LDA predicts that manganese tetraboride (MnB4) [Immm, no. 71] (+4.5% shear strain between [001] and [100]) has a magnetic moment of 0.09 Bohr magnetons per atom.
MS-B86bl predicts that Co5Pt4 [I4/mmm, no. 139] has a magnetic moment of 1.25 Bohr magnetons per atom.
PBEsol predicts that U2RhC2 [I4/mmm] has a magnetic moment of 0.33 Bohr magnetons per atom.
LDA gives RuNi6Cu [P4/mmm] a magnetic moment of 0.04 Bohr magnetons per atom.
PBEsol gives Al5Cr4Fe [P4/mmm, no. 123] a magnetic moment of 1.12 Bohr magnetons per atom.
optB86b-vdW predicts that GaMnSn [I4/mmm, no. 139] (spins alternating (001) planes) has a magnetic moment of 0.00 Bohr magnetons per atom.
BEEF-vdW gives Pt7Ni [Fm-3m] (spins alternating (001) planes) a magnetic moment of 0.00 Bohr magnetons per atom.
TPSS predicts that HfVF6 [Fm-3m] has a magnetic moment of 0.38 Bohr magnetons per atom.
As measured, unstrained CuFeO2 (delafossite, rhombohedral, R-3m) has a saturation moment per atom of 1.25 μB (powder, in a saturating field, 8 K, pulsed-field magnetization). PBEsol gives copper(I) ferrite (CuFeO2) [C2/m, no. 12] (+2.4% biaxial strain in the (001) plane) a magnetic moment of 0.00 Bohr magnetons per atom.
HISS predicts that LuMn2Sn2 [I4/mmm, no. 139] (-4.5% biaxial strain in the (100) plane, other dimensions held) (remark: not the ground state; doubtful) has a magnetic moment of 0.00 Bohr magnetons per atom.
HSE06 predicts that dimanganese nitride (Mn2N) [Pnnm, no. 58] has a magnetic moment of 2.08 Bohr magnetons per atom.
r2SCAN gives Ag2Cu2Rh3 [I4mm, no. 107] a magnetic moment of 0.05 Bohr magnetons per atom.
r2SCAN gives FeIn2O6Sn [R-3, no. 148] (spins alternating (10-11) planes) a magnetic moment of 0.00 Bohr magnetons per atom.
TASK gives CoMn2Si3 [Cmmm, no. 65] (remark: not the ground state) a magnetic moment of 0.92 Bohr magnetons per atom.
MVS gives Ag3Ni2 [I4/mmm, no. 139] a magnetic moment of 0.26 Bohr magnetons per atom.
r2SCAN predicts that AuDyPb [F-43m, no. 216] has a magnetic moment of 1.61 Bohr magnetons per atom.
HSE06 predicts that Cl6MnTi [R-3, no. 148] (+2.25% shear strain between [11-20] and [0001]) has a magnetic moment of 0.62 Bohr magnetons per atom.
PBEsol gives CeCuPb [P63/mmc, no. 194] a magnetic moment of 0.31 Bohr magnetons per atom.
mBEEF gives ReS2Se2Sn [C2/m, no. 12] a magnetic moment of 0.42 Bohr magnetons per atom.
HSE06 predicts that Co2Gd3Zn [P4/mmm, no. 123] (on the lattice of Lu3Co2Zn) has a magnetic moment of 3.89 Bohr magnetons per atom.
r2SCAN gives Co5Hf [F-43m, no. 216] a magnetic moment of 1.30 Bohr magnetons per atom.
AM05 gives Fe3Ni [Pm-3n, no. 223] a magnetic moment of 2.07 Bohr magnetons per atom.
PBEsol+SOC gives Co7Pt [Fm-3m, no. 225] (+3% biaxial strain in the (001) plane, other dimensions held) a magnetic moment of 1.51 Bohr magnetons per atom.
PBEsol predicts that CoCu5Pd3 [Imm2, no. 44] has a magnetic moment of 0.24 Bohr magnetons per atom.
r2SCAN predicts that Ni2Pd3 [C2/c, no. 15] (spins alternating (001) planes) has a magnetic moment of 0.00 Bohr magnetons per atom.
WC predicts that Sr2HfFeO6 [Fm-3m] has a magnetic moment of 0.20 Bohr magnetons per atom.
optPBE-vdW predicts that FePt9Ti2 [P4/mmm, no. 123] (remark: not the ground state) has a magnetic moment of 0.40 Bohr magnetons per atom.
r2SCAN gives ZrMn4In [F-43m] (spins parallel) a magnetic moment of 2.18 Bohr magnetons per atom.
PBEsol predicts that BaMnSb [P4/nmm, no. 129] (remark: not the ground state) has a magnetic moment of 1.31 Bohr magnetons per atom.
TASK predicts that Eu4Sb2O [I4/mmm] has a magnetic moment of 4.00 Bohr magnetons per atom.
PBEsol predicts that Al3CoIr2 [P4/mmm, no. 123] has a magnetic moment of 0.04 Bohr magnetons per atom.
PBEsol gives Ni7Zr [P-6m2, no. 187] (on the lattice of TaNi7) a magnetic moment of 0.11 Bohr magnetons per atom.